Computed values

Ti4NbN5 (titanium niobium nitride) (C2/m) by LDA => density of states within about 0.2 eV of the Fermi energy 0.426 states/eV per atom
copper(I) telluride (C2/c) by rVV10 (remark: doubtful: it includes the strain energy of another functional's geometry) => total-energy difference E − E_Fm-3m -13.15 meV/atom
HfZr3O8 (C222) by HSE06 => calculated band gap 5.61 eV
GST124 (I-4m2) by PBEsol => theoretical density 6.386 g/cc, mean nearest-neighbor separation 2.968 Å, a-axis lattice constant 6.017 Å, cell parameter along the c axis 11.87 Å, average distance from the Sb site to its 6 nearest neighbors 3.017 Å [lab value: GeSb2Te4 (stable, layered, R-3m): density = 6.467 g/cm³ (calculated from lattice parameters)]
Br3Mg2PPb (P4/mmm) by PBE+D3 (remark: doubtful: it includes the strain energy of another functional's geometry) => heat of formation -0.96 eV/atom
intermetallic NiRu3Al3 (Cm) by PET-OMat-S (machine-learned potential) (remark: without LO-TO splitting) => highest optical phonon frequency at Γ 380 1/cm
ordered IrSi0.25Ge0.75 (Cm) by MACE-MPA-0 (machine-learned potential) => heat of formation -0.29 eV/atom
ordered InSb0.25As0.75 (P-43m), applied [110]–[001] shear of +1.12% by MACE-MPA-0 (machine-learned potential) => strain energy 0.337 meV/atom, shear stress 0.309 GPa
GeHfO8TiZr (I-4) by HSE06 => calculated band gap 4.87 eV
ordered Sn0.25Si0.75 (P3m1) by LDA => V/N 22.9 Å³/atom
defect chalcopyrite zinc gallium selenide, +2% isotropic strain within the (001) plane by PBEsol => V/N 24.0 Å³/atom
BaSrZr2O6 (barium strontium zirconium oxide) (P4/mmm) by PBEsol => V/N 14.3 Å³/atom
BiInGa2O6 (R3), +2.4% shear strain between [1-100] and [0001] by PBE => mean nearest-neighbor separation 2.043 Å, minimum first-shell distance around Ga 1.972 Å, largest Ga–ligand distance in the first coordination shell 2.141 Å
intermetallic Ti7Nb2 (P-6m2), -0.8% uniaxial deformation along [0001] by PBE => V/N 17.3 Å³/atom
beta-manganese pyrovanadate, -1.5% uniaxial deformation along [100] by r2SCAN => V/N 12.4 Å³/atom [lab value: unstrained Mn2V2O7 (C2/m): volume = 12.85 Å³/atom (diffraction)]
MoSSe (P-3m1) by GW (G0W0 from PBE) (remark: doubtful) => calculated min. direct gap 1.993 eV